## Zr3Al3C5 (No. 194)
r2SCAN results
E_form: -0.76 eV atom⁻¹

## Ba2PbHf3O9 (No. 123)
SevenNet-0 (machine-learned potential) results
cell volume per atom: 14.7 A^3/atom

## elpasolite Cs2LiYCl6 (No. 225)
PBE results
cell volume per atom: 29.9 A^3/atom
measured: volume = 28.82 Å³/atom (diffraction)

## BaPbP (P-6m2)
MACE-MPA-0 (machine-learned potential) results
elastic stiffness constant C11: 57.14 GPa
elastic stiffness constant C12: 65.54 GPa
elastic stiffness constant C13: 15.38 GPa
elastic stiffness constant C33: 62.06 GPa
elastic stiffness constant C44: 14.59 GPa

## AuCu5Sn4Bi2 (No. 8)
LDA results
density of states within about 0.4 eV of the Fermi energy: 0.381 states/eV per atom

## ordered ZnSe0.5S0.5 (No. 115)
PBEsol results
lowest zone-center optical phonon frequency (negative if imaginary): 69.72 1/cm

## Sn2AsBr (No. 31), +1% equibiaxial strain in (010)
rev-vdW-DF2 results
mh* (harmonic average over directions): 0.331 mₑ
strain-induced change in total energy: 0.864 meV per atom
average in-plane stress (σxx + σyy)/2 (tensile > 0): 0.495 GPa

## NASICON-type RbSn2P3O12, ε_[0001] = -0.8%, uniaxial
PBEsol results
strain-induced change in total energy: 0.395 meV per atom
axial stress under uniaxial loading (tensile positive): -0.985 GPa

## pseudobrookite MgTi2O5, under 9 GPa pressure
PBEsol results
length of lattice vector a: 3.684 Å
unit-cell edge length b: 9.549 Å
c-axis lattice parameter: 9.778 Å
density: 3.863 g cm⁻³
average nearest-neighbor distance ⟨dNN⟩: 1.862 Å
minimum first-shell distance around O: 1.787 Å
measured: MgTi2O5 (Cmcm): a = 3.739, b = 9.719, c = 10.016 Å (powder XRD, on the paper's own axes); MgTi2O5 (Cmcm) at ambient pressure: density = 3.66 g/cm³

## ZrMoCN (No. 156)
r2SCAN results
E_form: -0.55 eV atom⁻¹

## 2H delafossite YCuO2
PBE results
remark: doubtful
mh* (harmonic average over directions): 1.734 mₑ

## Sr2NI (R-3m)
PBE results
remark: without LO-TO splitting
highest-frequency Γ mode without LO–TO splitting: 341 1/cm

## beta-CoAl
r2SCAN results
density of states within about 0.2 eV of the Fermi energy: 0.346 states/eV per atom
Fermi-surface average of vF: 2.980 10⁵ m/s

## MnZn3 (No. 194), ε_[1-100] = -1%, uniaxial
PBEsol results
length of lattice vector a: 5.322 Å
c-axis lattice parameter: 4.269 Å
density: 7.902 g cm⁻³
average nearest-neighbor distance ⟨dNN⟩: 2.624 Å
minimum first-shell distance around Mn: 2.622 Å
d_max from Mn to its first coordination shell: 2.692 Å
measured: unstrained MnZn3 (ε', Ni3Sn type, P63/mmc): a = 2.75 Å (hcp subcell, metastable quenched phase)

## rutile RuO2
PBEsol results
cell volume per atom: 10.3 A^3/atom
measured: volume = 10.46 Å³/atom (diffraction)

## Mg2CdHg2Se5 (I-4m2)
LDA results
lowest zone-center optical phonon frequency (negative if imaginary): 22.41 1/cm

## Hf3Cr3B (Fd-3m)
PBE results
E_form: -0.07 eV atom⁻¹

## Fe3Co2Pt (No. 10), +1.5% equibiaxial strain in (001)
PBE results
d_max from Pt to its first coordination shell: 2.713 Å
out-of-plane strain normal to (001): -1.193 %

## WMoAl10 (P312)
EAM (force field) results
lowest zone-center optical phonon frequency (negative if imaginary): 46.40 1/cm

## cubic perovskite CsSnF3
PBE+D3(BJ) results
remark: doubtful: it includes the strain energy of another functional's geometry
E_form: -2.54 eV atom⁻¹

## γ-TiAl (No. 123), under 3 GPa pressure
PBE results
basal-plane ρλ: 8.153 10⁻¹⁶ Ω m²
ρ × λ parallel to the c axis: 10.30 10⁻¹⁶ Ω m²

## rutile SnO2 (P42/mnm), +1.2% shear strain between [100] and [001]
PET-MAD-S 1.6 (machine-learned potential) results
lowest zone-center optical phonon frequency (negative if imaginary): 117.2 1/cm

## ordered Hf0.5Ti0.5N (No. 187), -3% equibiaxial strain in (11-20)
PBEsol results
density of states within about 0.2 eV of the Fermi energy: 0.225 states/eV per atom
strain-induced change in total energy: 39.72 meV per atom
average in-plane stress (σxx + σyy)/2 (tensile > 0): -21.14 GPa

## TaWNi3Cu (No. 160)
PBE results
density of states within about 0.2 eV of the Fermi energy: 1.204 states/eV per atom